Computed values

InB3Sb2As2 [Amm2, No. 38] by DFT-r2SCAN -> atomic volume 19.5 Å³ per atom
MnIrBr6 [R-3, No. 148] by PET-OMat-S (machine-learned potential) -> atomic volume 26.2 Å³ per atom
Ag2CS3 [P21/m, No. 11] by optB88-vdW -> atomic volume 21.0 Å³ per atom
zircon-type LuVO4 [I41/amd] by PET-MAD-S 1.6 (machine-learned potential) -> atomic volume 12.7 Å³ per atom [experimental value: volume = 12.80 Å³/atom (298 K, diffraction)]
Ti3Ir2Ga3 [P-62m, No. 189] by BLYP -> atomic volume 16.8 Å³ per atom
CoAl3 [Cmcm, No. 63] by EAM (force field) -> atomic volume 15.2 Å³ per atom
1T-TaSe2 [P-3m1, No. 164], uniaxial strain ε = +1.6% along [11-20] by HSE06+D3(BJ) -> atomic volume 20.4 Å³ per atom [experimental value: unstrained TaSe2 (P63/mmc): volume = 21.75 Å³/atom (diffraction)]
Fr2AgAsCl6 [Fm-3m, No. 225] by DFT-PBEsol -> atomic volume 27.7 Å³ per atom
InGa2Al3As4Sb2 [Cm, No. 8] by HISS -> atomic volume 25.4 Å³ per atom
Ta4TiW5 [P4/mmm, No. 123] by PET-OMAD-S (machine-learned potential) -> atomic volume 16.3 Å³ per atom
CaCu2Si2N [Fmmm, No. 69] by OFR2 -> atomic volume 14.6 Å³ per atom
KPbF3 [Pmmn, No. 59] by DFT (LDA) -> atomic volume 18.5 Å³ per atom